{"compound": "B2 AlIr", "space_group": "Pm-3m", "method": "PBEsol", "atomic volume [Å^3/atom]": 13.4}
{"compound": "YbMn2SbBi", "space_group": "P3m1", "system": "+1.6% [0001] uniaxial strain", "method": "PBEsol", "remark": "4f moments left out", "maximum atom-resolved spin moment [Bohr magnetons]": 3.721, "energy relative to the unstrained structure [meV/atom]": 0.928, "axial stress under uniaxial loading (tensile positive) [GPa]": 0.758, "experimental value": "unstrained YbMn2SbBi (alloy, P-3m1): ordered moment = 3.5 μB (for Mn, 2 K, neutron diffraction)"}
{"compound": "rutile tungsten(IV) oxide", "space_group": "P4_2/mnm", "system": "+1.2% biaxial strain parallel to (001)", "method": "PBE", "remark": "doubtful", "electronic density of states near the Fermi level (within about 0.2 eV) [states/eV per atom]": 0.239}
{"compound": "IrTaO4", "space_group": "P2_1/c", "system": "at a pressure of 5 GPa", "method": "HSE06@PBE", "calculated minimum direct band gap [eV]": 2.055}